Simulation summary

MS2 run on LiAg3 (P63/mmc), +3% biaxial strain in the (0001) plane (remark: doubtful: it includes the strain energy of another functional's geometry) finished: E_strained − E_unstrained = 8.617 meV/atom
GFN1-xTB (tight binding) run on GaB4P5 (Cm), +2.4% shear, axes [001] and [010] finished: electron effective mass m* = 0.43 m_0
PET-OMat-S (machine-learned potential) run on Pd3Ni5Si8 (Cm), +3% axial strain along [001] at fixed cross-section finished: E_strained − E_unstrained = 9.103 meV/atom, σ (uniaxial, tension positive) = 7.076 GPa
PBE0 run on Hf2ZrSe6 (P-3m1), +2.4% biaxial strain in the (0001) plane, other dimensions held finished: theoretical lowest direct bandgap = 2.318 eV
PBE+U run on cubic NaMn7O12 finished: volume = 10.3 Å3/atom
PET-OMAD-S (machine-learned potential) run on ordered Si0.5Sn0.5 (P63/mmc) finished: volume = 22.1 Å3/atom
PBE run on chalcopyrite ZnGeAs2 finished: volume = 23.5 Å3/atom; vs measured: volume 22.40 Å³/atom (diffraction)
PBE run on HfTa2C2Si (P-3m1), at 10 GPa finished: electronic density of states near the Fermi level (within about 0.2 eV) = 0.559 states/eV per atom
PBEsol run on Ba2Sb (I4/mmm) finished: E_f = -0.87 eV atom⁻¹
PBE0 run on Sr3SnTi2O9 (P4/mmm) finished: theoretical lowest direct bandgap = 4.440 eV
PBEsol run on ZrS2 (P42/nmc) finished: ρ_calc = 4.296 g/cm³, mean NN distance = 2.538 Å, a-axis length = 4.368 Å, lattice parameter c = 6.295 Å, shortest distance between zirconium and a neighbouring atom = 2.538 Å; vs measured: ZrS2 (phase not stated): density 3.87 g/cm³ (hexagonal)
PBEsol run on Li2PbGeS4 (I-4), keeping the Li2PbGeSe4 lattice finished: electron effective mass m* = 1.13 m_0
optB88-vdW run on Y2Mg3Ag5 (Amm2) finished: volume = 22.1 Å3/atom
PBE run on ordered PdSe0.5S1.5 (Pc), biaxial ε∥ = +1.6%, (001) plane finished: electronic density of states near the Fermi level (within about 0.4 eV) = 0.182 states/eV per atom
MACE-MPA-0 (machine-learned potential) run on YPdBi (F-43m), keeping the YNiBi lattice finished: bulk modulus B = 144 GPa
PBE+D3(BJ) run on VMoS4 (P-6m2) finished: net magnetization = 0.13 μB per atom
MACE-MPA-0 (machine-learned potential) run on CsRbAgAsCl6 (F-43m) finished: bulk modulus B = 24 GPa
PBEsol run on ZrTi7Si8 (Amm2), -0.8% biaxial strain in the (100) plane finished: a-axis length = 3.664 Å, length of lattice vector b = 14.83 Å, lattice parameter c = 8.601 Å, ρ_calc = 4.625 g/cm³, mean NN distance = 2.592 Å, shortest Si–neighbor distance in the first coordination shell = 2.535 Å
LDA run on cubic K2SnBr6 (Fm-3m), +1.5% biaxial strain in the (001) plane finished: theoretical bandgap = 0.81 eV
PBE run on Ga2NP (P-4m2) finished: Voigt–Reuss–Hill shear modulus = 63.75 GPa, isotropic Young's modulus in the Voigt–Reuss–Hill (VRH) scheme = 158.2 GPa, elastic constant C11 = 197.7 GPa, elastic constant C12 = 36.82 GPa, elastic constant C13 = 71.87 GPa, elastic constant C33 = 157.2 GPa
WC run on ScTiCo4 (F-43m), keeping the ScZrCo4 lattice finished: net magnetization = 0.39 μB per atom
PBE run on ordered Sc0.5In0.25Al0.25N (Cm) finished: E_f = -1.05 eV atom⁻¹
PBE run on A-La2O3, +2% [1-100] uniaxial strain (remark: doubtful) finished: orientationally averaged effective hole mass (harmonic average) = 1.682 m_0
PBE run on spinel CuCr2S4 finished: electronic density of states near the Fermi level (within about 0.4 eV) = 0.407 states/eV per atom, spin polarization around the Fermi energy = 81.54 %, largest atomic spin magnetic moment = 2.713 Bohr magnetons
SevenNet-0+D3(BJ) (machine-learned potential) run on W2SSeTe2 (P3m1), -3% biaxial strain in the (0001) plane (remark: without LO-TO splitting) finished: maximum zone-center phonon frequency (no LO-TO splitting) = 347 cm-1
PBEsol run on LuLaRu6Si4 (P6/mmm), under an applied pressure of 1.5 GPa finished: volume = 15.8 Å3/atom
r²SCAN run on tetragonal K2SnCl6 finished: E_f = -1.71 eV atom⁻¹; vs measured: K2SnCl6 (Fm-3m): formation enthalpy -1518 kJ/mol, or -1.748 eV/atom (single crystal, 298 K)
PBEsol run on BaPbZr2O6 (P4mm) finished: volume = 14.5 Å3/atom
PBE run on ordered Nb0.5Ta0.5C (P4/mmm) finished: volume = 11.2 Å3/atom
PET-OMat-S+D3(BJ) (machine-learned potential) run on CsKPb2Cl6 (P4/mmm) finished: lowest q = 0 optical phonon frequency ν_opt (minus sign if imaginary) = -55.32 cm-1
RPBE run on ordered AlP0.5Sb0.5 (F-43m) (remark: doubtful: it includes the strain energy of another functional's geometry) finished: total energy with respect to the P-4m2-ordered phase = 13.93 meV/atom
PBEsol run on PdCo2Ni (P21/m) finished: mean distance between the palladium site and the 12 closest atoms = 2.592 Å